With hybrid DFT (HSE06), we obtain for ZnCdGeSe4 (space group I-4, #82) (-3% biaxial strain in the (001) plane) a theoretical smallest direct gap of 1.896 eV, an energy relative to the unstrained cell of 12.11 meV/atom and a mean in-plane stress, positive in tension of -2.576 GPa.
With BEEF-vdW, we obtain for Sn3Pb3C4Ge2 (space group Pmm2) a volume of 22.5 Å³/atom.
With PET-OMat-S (machine-learned potential), we obtain for Al2Co4Si3Ge (space group Cm, #8) (at 5 GPa) a volume of 12.4 Å³/atom.
With DD-r2SCANH, we obtain for C3Cl3N3 (space group C2/c, #15) (at 8 GPa) a theoretical smallest direct gap of 5.964 eV.
Calculations on BaLaFe2O6 (space group P4/mmm) with DFT (PBEsol) yield a density of states within about 0.2 eV of the Fermi level of 0.352 states/eV per atom, a spin polarisation near the Fermi level of -45.15 % and a largest spin moment on one atom of 2.827 μB.
With DFT (r2SCAN), we obtain for Rb2CuNiCl6 (space group P-3m1) (+1% biaxial strain in the (0001) plane) (remark: doubtful: the average over energy may be far from the value at the Fermi level itself, and can even change the other way) a density of states within about 0.2 eV of the Fermi level of 0.482 states/eV per atom.
Calculations on C26H8F4N4S2 (space group P2_1/c, #14) (at 1 GPa) with HSE06+D3 yield a longest distance from N to its first shell of neighbours of 1.156 Å and a change in volume of -7.242 %.
With SevenNet-l3i5 (machine-learned potential), we obtain for Sr2AsBr (space group R-3m, #166) (on the lattice of Sr2AsCl) an elastic constant C44 of 21.05 GPa, a Poisson's ratio (Hill average) of 0.311, a longitudinal speed of sound in a polycrystal of 3.733 km/s, a transverse speed of sound in a polycrystal of 1.953 km/s and an elastic Debye temperature of 205.2 K.
Calculations on Sn2Zr (space group P6_422, #181) with DFT (PBEsol) yield a theoretical band gap of 0.00 eV.
With GW (G₀W₀@HSE06), we obtain for NaLiV2Se3S (space group C2/m) (+1.5% biaxial strain in the (001) plane) a theoretical band gap of 0.89 eV.
Calculations on Ni7Sn3 (space group C2/m) with hybrid DFT (HSE06) yield a density of states within about 0.2 eV of the Fermi level of 0.343 states/eV per atom.
Calculations on WSn2HfSe8 (space group P3m1, #156) with mBEEF yield a density of states within about 0.4 eV of the Fermi level of 0.201 states/eV per atom.
With DFT (r2SCAN), we obtain for Sn4GeTe5 (space group R-3m, #166) a bulk modulus of 45 GPa. Measurements on Sn0.8Ge0.2Te (alloy, Fm-3m) find a bulk modulus of 36.89 GPa (diamond-anvil synchrotron X-ray diffraction at room temperature).
With hybrid DFT (HSE06), we obtain for GaHg2CuS4 (space group I-42m, #121) a volume of 22.3 Å³/atom.
With DFT-LDA, we obtain for germane (GeH4) (space group C2/c, #15) (remark: doubtful: it includes the strain energy of another functional's geometry) an energy relative to the P212121 structure of 120.1 meV/atom.
Calculations on Sr3Ca5Ni2S12 (space group R32) (-2.4% biaxial strain in the (11-20) plane, other dimensions held) with DFT (r2SCAN) yield a mean distance to the nearest neighbour of 2.521 Å, a shortest distance from Ca to its first shell of neighbours of 2.701 Å and a longest distance from Ca to its first shell of neighbours of 3.615 Å.